When Cl$_{3}$InSn (P6$_{3}$mc) is calculated with HSE06, the calculated band gap E$_{g}$ is 3.48 eV.
We ran HSE06+D3 on BiO2 (C2/c) and found that its calculated band gap E$_{g}$ is 2.58 eV. When it is measured, the optical gap is 2.0 eV (at an unstated temperature).